First-principles data

With DFT (PBEsol), we obtain for CoNiB2 in Pmn21 (remark: doubtful: it includes the strain energy of another functional's geometry) a formation energy of -0.42 eV per atom. With DFT (PBE), we obtain for TiSi3O8 in P3m1 a formation energy of -2.84 eV per atom. Calculations on Ga4As3P in Pmm2 with PET-OMat-S (machine-learned potential) yield a formation energy of -0.35 eV per atom. With MACE-MPA-0 (machine-learned potential), we obtain for LiBiZr2O6 in C2/m a formation energy of -2.59 eV per atom. With DFT (PBE), we obtain for GaScLuN3 in I4mm (remark: doubtful: it includes the strain energy of another functional's geometry) a formation energy of -1.12 eV per atom. Calculations on AlSc2YN4 in P4/mmm with MACE-MPA-0 (machine-learned potential) yield a formation energy of -1.55 eV per atom. With DFT (LDA), we obtain for Sn3N4 in P31c (remark: doubtful: it includes the strain energy of another functional's geometry) a formation energy of 0.04 eV per atom. With DFT (PBEsol), we obtain for Hf2Ba2P3Br3 in P-6m2 a formation energy of -1.26 eV per atom. With DFT (PBE), we obtain for Co3Zr2Ge in P63/mmc a formation energy of -0.50 eV per atom. With DFT (PBE), we obtain for CuAl in P-6m2 a formation energy of -0.13 eV per atom. Experiment gives CuAl (C2/m) a formation enthalpy of -9.8 kcal/mol (298 K). Calculations on gamma-Si3N4 in Fd-3m with DFT (PBE) yield a formation energy of -0.95 eV per atom. When it is measured, the formation enthalpy is -776 kJ/mol (powder, oxide melt drop solution calorimetry). Calculations on Ge9Sn in R3m with DFT (LDA) yield a formation energy of 0.03 eV per atom.